Computed values

Crystal; Symmetry; System; Theory; Remark; Result; experiment
K4Nb6O17; Pna21; -; DFT (r2SCAN); the highest polar mode's; zone-center transverse-optic mode frequency ωTO 918 1/cm; -
GaGd4SbS9; Aea2; -; r2SCAN+D4; -; mean atomic volume 22 A^3/atom; volume = 22.16 Å³/atom (293 K, diffraction)
ErCl3 (erbium chloride); C2/m; -; BEEF-vdW; -; mean atomic volume 32 A^3/atom; -
CdI2-type FeI2; -; on the r2SCAN+U+rVV10 structure; G0W0 from r2SCAN; -; theoretical minimum vertical gap between the valence and conduction bands 1.53 eV; -
MnB4 (manganese boride); P21/c; -; LAK; -; E_f -0.1 eV atom⁻¹; -
P-phase NaNbO3; Pbcm; on the r2SCAN structure; QSGW; -; theoretical energy gap 5.3 eV; band gap = 3.4 eV (approximate typical value)
alpha-Sr3P2O8; -; -; optB86b-vdW; -; E_f -3.1 eV atom⁻¹; formation enthalpy = -985.4 kcal/mol, or -3.287 eV/atom (298 K)
K2CuNbS4 (potassium copper niobium sulfide); Fddd; -; SCAN; -; mean atomic volume 26 A^3/atom; volume = 26.50 Å³/atom (diffraction)
Mn2SiO4; Pnma; -; BLYP; -; spin contribution to the Mn magnetic moment 4.15 μ_B; ordered moment = 2.56 μB (tephroite, single crystal, for Mn, 20 K, M1 site, antiferromagnetic component, in applied magnetic field, polarized neutron diffraction)
rhombohedral AlNdO3; -; -; DFT (LDA); -; electronic part of the relative permittivity (εel) 4.59; -
pyrite-type NiS2; Pa-3; -; rev-vdW-DF2; -; cell length a 5.605 Å; a = 5.676 Å (pyrite)
Cs3Bi2I6Cl3; P-3m1; -; hybrid DFT (HSE06); -; "cell length a 8.381 Å; c lattice constant 10.217 Å"; a = 8.244, c = 10.034 Å (trigonal layered <111> halide perovskite, 300 K, synchrotron powder XRD refinement)